Calculations on tetragonal ZnAg3Zr4Bi4 (space group I4mm, tetragonal) with LDA (remark: doubtful: it includes the strain energy of another functional's geometry) yield an enthalpy of formation of -0.20 eV atom⁻¹. With HSE06, we obtain for cubic MoPdNi4 (space group F-43m, cubic) an enthalpy of formation of 0.12 eV atom⁻¹. Calculations on monoclinic Pb4Se2STe (space group Pm, monoclinic) with r²SCAN (remark: doubtful: it relaxed to a cell whose proportions differ from the given one's by over 8%) yield an enthalpy of formation of -0.52 eV atom⁻¹. Calculations on monoclinic VNiSi (space group C2/m, monoclinic) with SevenNet-0 (machine-learned potential) (remark: doubtful: it relaxed to a cell whose proportions differ from the given one's by over 8%) yield an enthalpy of formation of -0.49 eV atom⁻¹. Calculations on orthorhombic gallium tantalate (space group Cmmm, orthorhombic) with HSE06 yield an enthalpy of formation of -2.51 eV atom⁻¹. Calculations on ScBi2S4Br (space group C2/m) with HSE06 yield an enthalpy of formation of -1.02 eV atom⁻¹. Calculations on orthorhombic Cd3ZnS2Te2 (space group Pmm2, orthorhombic) with PET-MAD-S 1.6 (machine-learned potential) yield an enthalpy of formation of -0.68 eV atom⁻¹. Calculations on orthorhombic Ti3Pt2PdIn2Al (space group Amm2, orthorhombic) with SevenNet-l3i5 (machine-learned potential) yield an enthalpy of formation of -0.70 eV atom⁻¹. Calculations on orthorhombic Hf2Ni2Sn (space group Cmmm, orthorhombic) with PET-OMat-S (machine-learned potential) yield an enthalpy of formation of -0.55 eV atom⁻¹. With GGA-PBEsol, we obtain for hexagonal NaBeP (space group P-6m2, hexagonal) an enthalpy of formation of -0.43 eV atom⁻¹. With WC, we obtain for tetragonal Ba3La (space group P4/mmm, tetragonal) an enthalpy of formation of 0.11 eV atom⁻¹. With GGA-PBEsol, we obtain for orthorhombic Pb2SbAsO4I2 (space group Amm2, orthorhombic) an enthalpy of formation of -1.14 eV atom⁻¹. With GGA-PBEsol, we obtain for tetragonal BaAl4GeSi2 (space group P4/mmm, tetragonal) an enthalpy of formation of -0.12 eV atom⁻¹. Calculations on trigonal MgBeZnTe3 (space group P3m1, trigonal) with LDA yield an enthalpy of formation of -0.48 eV atom⁻¹. With PET-OMat-S (machine-learned potential), we obtain for tetragonal CaMgIn (space group I4/mmm, tetragonal) an enthalpy of formation of -0.30 eV atom⁻¹. With r²SCAN, we obtain for tetragonal MgAg2SiTe4 (space group I-42m, tetragonal) an enthalpy of formation of -0.33 eV atom⁻¹. Calculations on orthorhombic ruthenium diboride (space group Pmmn, orthorhombic) with RPA@r2SCAN yield an enthalpy of formation of -0.26 eV atom⁻¹. Calculations on In2Al5As6Bi (space group R3m) with LDA yield an enthalpy of formation of -0.31 eV atom⁻¹. With HSE06, we obtain for monoclinic SnGe5SiC (space group Pm, monoclinic) (remark: doubtful: it includes the strain energy of another functional's geometry) an enthalpy of formation of 0.28 eV atom⁻¹. Calculations on MoP2 (space group C2/m) with r²SCAN yield an enthalpy of formation of -0.52 eV atom⁻¹. Calculations on tetragonal Zr3Te (space group P4/mmm, tetragonal) with r2SCAN+rVV10 yield an enthalpy of formation of 0.19 eV atom⁻¹. Calculations on tetragonal Nb5Ru (space group P4/mmm, tetragonal) with OFR2 yield an enthalpy of formation of -0.14 eV atom⁻¹. With LDA, we obtain for tetragonal ScTaP2 (space group P4/mmm, tetragonal) an enthalpy of formation of -1.12 eV atom⁻¹. With BEEF-vdW, we obtain for trigonal GaSb3N3As (space group P3m1, trigonal) an enthalpy of formation of 0.38 eV atom⁻¹. Calculations on Ta2GaC (space group R-3m) with HSE06 yield an enthalpy of formation of -0.54 eV atom⁻¹. Calculations on tetragonal CrCoPt2 (space group P4/mmm, tetragonal) with HSE06 (remark: doubtful: the cell isn't fully relaxed) yield an enthalpy of formation of -0.42 eV atom⁻¹. Calculations on tetragonal TiAgAl6 (space group P4/mmm, tetragonal) with HSE06 yield an enthalpy of formation of -0.13 eV atom⁻¹. Calculations on W3Cr5 (space group P4/mmm) with HSE06 yield an enthalpy of formation of 0.67 eV atom⁻¹. With rSCAN, we obtain for hexagonal Ca3PtAl3Sn2 (space group P-62m, hexagonal) (remark: doubtful: it includes the strain energy of another functional's geometry) an enthalpy of formation of -0.72 eV atom⁻¹. Calculations on HfSiO4 (space group I41/amd) with SevenNet-l3i5 (machine-learned potential) yield an enthalpy of formation of -3.19 eV atom⁻¹. When it is measured, the formation enthalpy is -2050 kJ/mol (powder, 298 K, drop solution calorimetry). Calculations on IrAgCu2 (space group Pmm2) with HSE06 yield an enthalpy of formation of 0.28 eV atom⁻¹. Calculations on orthorhombic Zr2Hf2CoIrSi4 (space group C222, orthorhombic) with GGA-PBEsol yield an enthalpy of formation of -0.61 eV atom⁻¹.